DFT results

When bulk Ba1 F4 H2 O2 Te1 (Pmn21) is measured, the optical gap is 5.9 eV.
Q: What does r2SCAN+D3(BJ)-ATM give for a (1 0 0) slab of orthorhombic Ba1 F4 H2 O2 Te1 (space group Pmn2_1) (8.2 Å slab)?
A: The computed bandgap energy is 5.4 eV.

Q: What does r2SCAN meta-GGA give for orthorhombic Al1 Hf6 In3 Ti6 (space group Fmm2)?
A: The DOS within ~0.4 eV of EF is 0.875 states/eV per atom and the ΔH_mix relative to Hf3Ti3Al2 (Pmm2) and Hf3Ti3In2 (Pmm2) is 2.662 meV per atom.

Q: What does vdW-DF2 give for the (010) surface of MgCd5Te6 (space group Cm) (13.7 Å film)?
A: The computed lowest direct band-gap energy E_dir is 1.195 eV.

Q: What does r2SCAN meta-GGA give for a (11-20) slab of rhombohedral C1 Rh1 V2 (space group R3m) (5.7 Å slab)?
A: The computed bandgap energy is 0.0 eV.

Task: estimate the DFT (PBEsol) result for a Cd-on-Ga substitution in monoclinic Ga1 In2 Sb3 (space group C2/m) (site fraction 1/4).
Answer: DOS within ~0.4 eV of EF 0.390 states/eV per atom

Task: estimate the r2SCAN+rVV10 result for hexagonal Sc5 Te3 (space group P6_3/mcm).
Answer: E_form -1.0 eV/atom

Q: What does HSE06 hybrid DFT give for neutral In on the Rh site in tetragonal Ga4 In1 Rh1 Y1 (space group P4/mmm) (relative to the pure elements, supercell of 28 atoms) (remark: doubtful: it includes the strain energy of another functional's geometry)?
A: The energy of formation is 4.0 eV.

Task: estimate the optB88-vdW result for a Ca-on-Ba substitution in tetragonal BaTiO3 (site fraction 1/8) (remark: doubtful: it includes the strain energy of another functional's geometry).
Answer: energy of substitution 0.4 eV

Task: estimate the rev-vdW-DF2 result for a (1 0 0) slab of orthorhombic Ga3 Pt1 Sr1 (space group Cmcm) (9.4 Å slab) (remark: doubtful: it includes the strain energy of another functional's geometry).
Answer: specific surface energy 1.2 J m⁻²

Q: What does MACE-MPA-0 (machine-learned potential) give for a Sb-on-Sn substitution in tetragonal Cu1 Hf1 Sn1 (space group I4/mmm) (site fraction 1/10)?
A: The energy of substitution is -0.2 eV.

Q: What does r2SCAN meta-GGA give for a thin film exposing the (101) face of Ir1 Nb1 (about 9 Å thick, with manganese in place of the outermost niobium)?
A: The computed bandgap energy is 0.0 eV.

Task: estimate the PBEsol+U+SOC result for a (0 1 0) slab of orthorhombic O3 V1 Zn1 (space group Cmcm) (5.1 Å slab) (remark: doubtful: it includes the strain energy of another functional's geometry).
Answer: specific surface energy 0.8 J m⁻²

Task: estimate the HISS+SOC result for tetragonal Bi2 Hg1 Sn2 (space group P4/mbm).
Answer: computed bandgap energy 0.0 eV

Task: estimate the BLYP result for Y4In5Se3 (space group C2/m) (remark: doubtful: it includes the strain energy of another functional's geometry).
Answer: E_form -0.8 eV/atom

Task: estimate the PET-OMat-S (machine-learned potential) result for a neutral missing Ca atom (13-fold site) in tetragonal Ca2 Cu1 La1 (space group P4mm) (relative to the pure elements, supercell of 32 atoms).
Answer: energy of formation 1.0 eV

Task: estimate the SG4 result for a (1 1 0) slab of tetragonal In1 Ta3 (space group P4/mmm) (9.6 Å slab).
Answer: DOS within ~0.2 eV of EF 0.824 states/eV per atom

Experiment gives undoped ZnSnO3 (R-3) an optical gap of 3.7 eV (at an unstated temperature, by optical absorption).
Q: What does HSE06 hybrid DFT give for Re substituting for Zn in ilmenite-type ZnSnO3 (space group R-3) (1 in 8)?
A: The computed width of the largest electronic gap close to EF is 1.756 eV, the computed ε(lowest unoccupied) − ε(highest occupied) is 1.342 eV and the total spin magnetic moment of the cell is 3 μB.

Task: estimate the r2SCAN+D3(BJ)-ATM+SOC result for a (10-10) slab of hexagonal Rh5 W1 (space group P-62m) (8.1 Å slab).
Answer: electron work function 4.5 eV

Q: What does MACE-MPA-0 (machine-learned potential) give for a neutral missing Si atom in tetragonal Mg2 Si1 (space group P4/nmm) (24-atom simulation cell, Mg-rich chemical potentials)?
A: The energy of formation is 0.8 eV.

Task: estimate the r2SCAN meta-GGA result for a (11-20) film of Ba6Pd2Zn (about 8 Å thick (on the ordered crystal's own axes), with Sr for the outermost Ba).
Answer: electron work function 2.4 eV

Task: estimate the r2SCAN meta-GGA result for the (100) surface of KAgInCl6 (space group C2) (13.8 Å film).
Answer: mean NN distance 2.515 angstrom, film thickness (nucleus to nucleus) 13.93 angstrom and closest atom–atom distance 2.347 angstrom

Task: estimate the EV93 result for the (101) surface of Ba2CaCu2ZnO6 (space group P4/mmm) (11.0 Å film).
Answer: DOS within ~0.2 eV of EF 0.227 states/eV per atom

Q: What does r2SCAN meta-GGA give for a (1 0 0) slab of tetragonal In2 La4 O1 (space group I4/mmm) (12.2 Å slab)?
A: The electron work function is 2.7 eV.

Task: estimate the rev-vdW-DF2 result for a Pt-on-Au substitution (12-fold site) in tetragonal Ag1 Au6 (space group P4/mmm) (site fraction 1/24).
Answer: DOS within ~0.4 eV of EF 0.293 states/eV per atom